Simulation summary

- tetragonal InAuO in P4_222: PBE volume 21.7 Å³/atom
- rhombohedral ScZnAlO4 in R3m, (0001) in-plane biaxial strain of +1%: PBEsol volume 10.9 Å³/atom
- NiAs-type NbS: SCAN volume 15.7 Å³/atom; vs experimental value: volume = 15.42 Å³/atom (diffraction)
- tetragonal SnSi2Ge3 in I-4m2, (001) in-plane biaxial strain of +2%: GFN1-xTB (tight binding) volume 24.9 Å³/atom
- tetragonal Tl2Te5 in I4/m, (110) in-plane biaxial strain of +0.8%: PET-OMat-S+D3(BJ) (machine-learned potential) volume 34.1 Å³/atom
- rhombohedral Cs2RhCl3I3 in R3m: PBE (remark: doubtful) volume 39.1 Å³/atom
- monoclinic NbPtS4 in C2/m: PBE+D3(BJ) volume 18.8 Å³/atom
- Sc4N3F3 in C2, +2% uniaxial strain along [100]: PBEsol volume 12.7 Å³/atom